Simulation summary

1. rhombohedral Na2SrPbCl6 in R3, rhombohedral, [11-20]–[1-100] shear strain: +2.25%: GGA-PBEsol static k value 8.1
2. beta-W, -1.5% (001) biaxial strain: GFN1-xTB (tight binding) V/N 17.3 Å³ per atom; vs lab value: unstrained W (Pm-3n): volume 16.42 Å³/atom (diffraction)
3. monoclinic ordered In0.5Ga0.5Se in C2/c, monoclinic: GAM V/N 32.9 Å³ per atom
4. trigonal MgCd2F6 in P-31m, trigonal: PBEsol+U average electronic part of the relative permittivity 2.486, n_∞ (orientational average) 1.577, optical birefringence (extraordinary minus ordinary) -0.061